Compound, Space group, Case, Functional, Result, measured
InNbS3, -, "two-dimensional crystal, under an in-plane biaxial strain of +0.75%", PBEsol+SOC, theoretical Eg 0.00 eV, -
CdGa2S4, Fd-3m, +2.4% uniaxial strain along [001], GGA-PBEsol, average electron effective mass 0.11 m_0, "unstrained CdGa2S4 (I-4): electron mass = 0.21 m_e (single crystal, along c, 10 K, analysis of measured exciton spectra)"
CaCu5-type LaNi5, -, under 8 GPa pressure, GGA-PBEsol, volume per atom 13.1 Å³ per atom, LaNi5 (P6/mmm) at ambient pressure: volume = 14.42 Å³/atom (diffraction)
K2NaMnF6, I4/mmm, +2.4% biaxial strain in the (001) plane, GGA-PBE, largest local magnetic moment (spin contribution) 3.610 μB; energy relative to the unstrained structure 3.507 meV atom⁻¹; mean in-plane stress σ∥ (positive = tensile) 1.781 GPa, -